Simulation summary

## Pt<sub>4</sub>Cu<sub>3</sub> [I4/mmm]
PBEsol results
cell volume per atom: 13 Å³/atom

## RuRhCo2Al4 [I4/mmm]
PBEsol results
cell volume per atom: 12 Å³/atom

## Ag6SbPS6 [R3]
r2SCAN results
cell volume per atom: 22 Å³/atom

## Al3NP2 [P3m1]
PBEsol results
cell volume per atom: 17 Å³/atom

## Pb5CdSe3Te3 [P3m1], -4.5% biaxial strain in the (11-20) plane
PBEsol results
cell volume per atom: 28 Å³/atom

## Pb<sub>3</sub>MoO<sub>6</sub> [C2/m], -2% biaxial strain in the (001) plane
PBEsol results
cell volume per atom: 15 Å³/atom

## C<sub>6</sub>H<sub>23</sub>N<sub>3</sub>NiO<sub>7</sub>Te [P-1]
rVV10 results
cell volume per atom: 9 Å³/atom

## CaAuAs [P-6m2], -2.4% uniaxial strain along [1-100]
r2SCAN results
cell volume per atom: 23 Å³/atom

## Nb<sub>4</sub>CN<sub>3</sub> [Cmmm]
MS0 results
cell volume per atom: 11 Å³/atom

## InGa<sub>2</sub> [I4/mmm], +1% biaxial strain in the (001) plane
HSE06 results
remark: doubtful: the k-mesh, or the interpolation on it, may be too coarse
cell volume per atom: 22 Å³/atom

## ZnInSbTe [R3m]
PBEsol results
cell volume per atom: 31 Å³/atom

## HfO2 [Pbcn], +1.5% uniaxial strain along [001]
HSE06 results
cell volume per atom: 12 Å³/atom
measured: unstrained HfO2 (P21/c): volume = 11.53 Å³/atom (diffraction)